Calculated properties

Crystal & Space group & Case & measured & Theory & Remark & Result \\
\hline
C$_{14}$H$_{8}$ClNO$_{2}$ & #19 & - & - & HSE06+D3(BJ) & doubtful: the cell isn't fully relaxed & theoretical minimum vertical band gap 2.852 eV \\
Ga1 Mo6 Ni1 & #200 & - & - & r2SCAN & - & theoretical band-gap energy 0.00 eV \\
Mo1 S3 Se1 W1 & - & two-dimensional (2D) nanosheet & - & optB86b-vdW & - & theoretical band-gap energy 1.67 eV \\
Pd3 Pt3 Zn2 & #47 & - & - & PBEsol & without LO-TO splitting & highest phonon wavenumber at q = 0 (without LO–TO splitting) 214 cm⁻¹ \\
C$_{8}$H$_{10}$P$_{2}$ & #14 & at 2 GPa & - & HSE06+D3(BJ) & - & theoretical minimum vertical band gap 4.185 eV \\
Hf2TiW3C2 & P3m1 & +2.25% biaxial strain in the (0001) plane & - & vdW-DF-cx & - & theoretical band-gap energy 0.00 eV \\
Ag1 Pt7 & #225 & - & - & PET-OMat-S (machine-learned potential) & - & isotropic aggregate V$_{P}$ 3.916 km/s; shear sound speed (polycrystalline) 1.691 km/s; Debye temperature from elastic constants 226.9 K \\
C2 V2 Zr1 & #166 & - & - & PBEsol & - & average volume per atom 11.5 Å³/atom \\
LaLuAl2O6 & P-3m1 & - & - & WC & - & theoretical band-gap energy 3.24 eV \\
dhcp aluminum & - & - & - & LDA & - & N(E) within ~0.2 eV of E$_{F}$ 0.397 states/eV per atom; mean magnitude of the group velocity on the Fermi surface 13.04 10⁵ m/s \\
O4 Sn1 W1 & #52 & - & - & PBEsol & - & electron band mass 1.65 m0 \\
Cd4AsSe2I & Aem2 & - & - & HSE06 & - & theoretical band-gap energy 0.76 eV \\
molybdenum monoboride & #141 & - & volume 10.23 Å³/atom (diffraction) & HSEsol & - & average volume per atom 10.0 Å³/atom \\
RbTaP2O8 & C2/m & +1% uniaxial strain along [001] & - & r2SCAN & - & strain energy -0.030 meV/atom; uniaxial stress (tension positive) 0.326 GPa \\
Br2 Ca3 Cl1 P1 & #123 & in the Ca$_{3}$AsClBr$_{2}$ lattice & - & DD-r2SCANH & - & theoretical minimum vertical band gap 3.333 eV \\
Hg1 Pb1 Se6 Sn4 & #10 & - & - & MS-PBEl & - & N(E) within ~0.4 eV of E$_{F}$ 0.247 states/eV per atom \\
La2NiPtO6 & C2/m & spins parallel & - & LMBJ & - & magnetization M 0.20 μB per atom \\
Ag1 Al6 Ni1 Pt2 & #156 & - & - & optB88-vdW & - & N(E) within ~0.2 eV of E$_{F}$ 0.197 states/eV per atom \\
Co1 Cu1 Se4 Sn1 & #74 & in the CuCoSnS$_{4}$ lattice & - & BEEF-vdW & - & N(E) within ~0.4 eV of E$_{F}$ 0.285 states/eV per atom \\
C28H26Pb2 & P-1 & - & - & HSE06+D3 & doubtful & directionally averaged hole effective mass (harmonic mean) 5.415 m0 \\
iron trigallide & #136 & -0.75% strain applied along the [100] axis & - & PBEsol & - & theoretical band-gap energy 0.37 eV \\
C$_{10}$H$_{10}$Fe & #14 & - & - & r2SCAN & - & theoretical minimum vertical band gap 3.046 eV \\
C6 Fe1 Ge2 N6 & #147 & - & - & GLLB-SC & doubtful: the cell's symmetry or starting geometry may have kept it from a lower structure & theoretical band-gap energy 5.79 eV \\
As2 Ir1 Mn1 Sr1 & #22 & uniaxial ε_[001] = +1.6%, ε$_{⊥}$ = 0 & - & PBEsol & - & N(E) within ~0.4 eV of E$_{F}$ 0.532 states/eV per atom; largest atomic spin magnetic moment 2.494 Bohr magnetons; strain energy 1.228 meV/atom; uniaxial stress (tension positive) 1.381 GPa \\
Fe1 In2 Rh4 Zn1 & #123 & - & - & MACE-MPA-0 (machine-learned potential) & - & VRH shear modulus G 56.44 GPa; Young's modulus (Voigt–Reuss–Hill average) 151.8 GPa; elastic stiffness constant C$_{11}$ 261.3 GPa; elastic stiffness constant C$_{12}$ 82.91 GPa; elastic stiffness constant C$_{13}$ 144.2 GPa; elastic stiffness constant C$_{33}$ 199.2 GPa \\
Co3 Fe3 Pt2 & #69 & - & - & EAM (force field) & - & VRH shear modulus G 44.19 GPa; Young's modulus (Voigt–Reuss–Hill average) 122.5 GPa; Poisson's ratio (Voigt–Reuss–Hill average) 0.386; isotropic aggregate V$_{P}$ 4.294 km/s; shear sound speed (polycrystalline) 1.854 km/s; Debye temperature from elastic constants 273.5 K \\
In3 Se1 & #44 & - & - & LDA & doubtful: it relaxed to a cell whose proportions differ from the given one's by over 8% & average volume per atom 25.3 Å³/atom \\
cesium hexafluorosilicate & #225 & +2% isotropic strain within the (111) plane & unstrained Cs2SiF6 (Fm-3m): volume 19.52 Å³/atom (diffraction) & HSE06 & - & average volume per atom 20.7 Å³/atom \\
Ge5 Si1 V2 W1 & #1 & -3.6% strain applied along the [010] axis & - & PBEsol & - & N(E) within ~0.2 eV of E$_{F}$ 0.521 states/eV per atom; strain energy 18.05 meV/atom; uniaxial stress (tension positive) -11.62 GPa \\
molybdenum oxydibromide & #12 & +3.6% isotropic strain within the (100) plane & - & r2SCAN & - & N(E) within ~0.2 eV of E$_{F}$ 0.423 states/eV per atom \\
Mn1 Se2 Te2 Zn3 & #35 & - & - & SevenNet-l3i5 (machine-learned potential) & not the ground state & frequency of the lowest Γ-point optical mode (negative values denote imaginary frequencies) 48.48 cm⁻¹ \\
As1 B2 P1 & #160 & - & - & evGW@r2SCAN & - & theoretical minimum vertical band gap 3.846 eV \\